Simulation summary

Al4CO4 (Cmc21) / DD-r²SCANH / computed band-gap energy 6.61 eV
CaAg2O4 (I41/a) / hybrid DFT (HSE06) / computed band-gap energy 2.50 eV
scheelite-type YVO4 (I41/a) / DD-RSH-CAM with spin-orbit coupling / computed band-gap energy 5.68 eV [experiment: YVO4 (I41/amd): optical gap = 4.0 eV (absorption edge, approximate)]
Ag$_2$CdGeSe$_4$ (Pna2$_1$, No. 33) / DFT (r2SCAN) / computed band-gap energy 0.67 eV
silver mercury iodide Ag$_2$HgI$_4$ (P-42m, No. 111) / r²SCAN+rVV10 / computed band-gap energy 1.36 eV [experiment: Ag2HgI4 (I-4): band gap = 2.45 eV (nanostructure, diffuse reflectance)]
AgInTe2 (I-42d) / hybrid DFT (HSE06) / computed band-gap energy 0.98 eV [experiment: band gap = 0.96 eV]
strontium tantalum oxide SrTa$_8$O$_{14}$ (Pbam, No. 55) / hybrid DFT (HSE06) / computed band-gap energy 1.09 eV
silver cadmium gallium sulfide AgCd$_2$GaS$_4$ (I-42m, No. 121) / hybrid DFT (HSE06) / computed band-gap energy 2.09 eV [experiment: AgCd2GaS4 (orthorhombic): optical gap = 2.15 eV (300 K, n-type)]
G-La2Si2O7 (P21/c) / hybrid DFT (HSE06) / computed band-gap energy 6.94 eV
zirconium niobium carbide Zr$_2$NbC$_2$ (C2/m, No. 12) / DFT (r2SCAN) / computed band-gap energy 0.00 eV
zirconium niobium phosphide ZrNbP (Pnma, No. 62) / DFT (r2SCAN) / computed band-gap energy 0.00 eV
intermetallic SrRhAl$_4$ (Pmma, No. 51) / r²SCAN+rVV10 / computed band-gap energy 0.00 eV
Ag$_2$CdS$_3$SeSi (Cm, No. 8) / HSE06+D3 / computed band-gap energy 1.99 eV
La$_2$O$_2$Te (I4/mmm, No. 139) / hybrid DFT (HSE06) / computed band-gap energy 2.82 eV
LiBa3Ti5Ta3O21 (Cmc21) / hybrid DFT (HSE06) / computed band-gap energy 3.86 eV
Ca5P3F (P63/mcm) / hybrid DFT (HSE06) / computed band-gap energy 1.30 eV
LaNaO$_{12}$Sr$_2$Ti$_4$ (P-42m, No. 111) / hybrid DFT (HSE06) / computed band-gap energy 3.42 eV
6H-perovskite Ba$_3$MgO$_9$Sb$_2$ / DFT (r2SCAN) / computed band-gap energy 3.80 eV
lanthanum bismuth selenide La$_3$BiSe$_6$ (Cmc2$_1$, No. 36) / DFT (r2SCAN) / computed band-gap energy 1.71 eV
calcium zinc telluride CaZn$_3$Te$_4$ (I-42m, No. 121) / hybrid DFT (HSE06) / computed band-gap energy 2.13 eV
Zr2N2S (P63/mmc) / r²SCANh / computed band-gap energy 1.45 eV [experiment: Zr2N2S (P63/mmc): optical gap = 2.9 eV (film, nanostructure, 99 nm, ellipsometry)]
strontium zinc phosphide SrZn$_2$P$_2$ (P-3m1, No. 164) / TASK / computed band-gap energy 1.56 eV [experiment: band gap = 1.7 eV (powder, diffuse reflectance)]
NbO$_6$TeTl (Ima2, No. 46) / hybrid DFT (HSE06) / computed band-gap energy 4.14 eV
magnesium tin oxide MgSnO$_3$ (Pnma, No. 62) / hybrid DFT (HSE06) / computed band-gap energy 4.06 eV [experiment: MgSnO3 (phase not stated): optical gap = 3.38 eV (film, direct allowed, spray-deposited from 1:1 Mg:Sn solution, annealed at 500 C, Tauc plot)]